DFT results

[optB86b-vdW] Ga2AlP2As [P-3m1]: mean atomic volume = 17.5 Å³ per atom
[PBEsol] SiC [P42/mnm]: mean atomic volume = 10.9 Å³ per atom [lab value: SiC (R3m): volume 10.36 Å³/atom (diffraction)]
[SCAN+rVV10] NiCuSb2 [P-3m1], -2% (11-20) biaxial strain: mean atomic volume = 17.4 Å³ per atom [lab value: unstrained NiCuSb2 (P-3m1): volume 18.26 Å³/atom (diffraction)]
[BLYP+D3(BJ)] BN [F-43m], -0.5% biaxial strain in the (111) plane: mean atomic volume = 6.0 Å³ per atom [lab value: unstrained BN (F-43m): volume 5.91 Å³/atom (diffraction)]
[PBEsol] BaPb2Te3 [Immm]: mean atomic volume = 36.3 Å³ per atom
[PBEsol] Y2CoPtB [P4/mmm], +1.5% (110) biaxial strain: mean atomic volume = 18.2 Å³ per atom
[r2SCAN] platinum digermanide [Fm-3m]: mean atomic volume = 18.1 Å³ per atom [lab value: PtGe2 (Pnnm): volume 17.39 Å³/atom (diffraction)]
[r2SCAN+rVV10] Cr3N [P6_322], -1.5% (0001) biaxial strain: mean atomic volume = 9.8 Å³ per atom
[PET-OMat-S (machine-learned potential)] Cd4SnSe5 [I4/mmm]: mean atomic volume = 24.5 Å³ per atom
[HSE06] iron digermanide [P4_2/mnm]: mean atomic volume = 16.1 Å³ per atom
[r2SCAN] RbCuS [I4/mmm], initialized in the I-4m2 phase: mean atomic volume = 32.8 Å³ per atom
[PET-OMat-S (machine-learned potential)] AlPbO3 [P-31m], [11-20] axis strained uniaxially by +0.5%: mean atomic volume = 15.7 Å³ per atom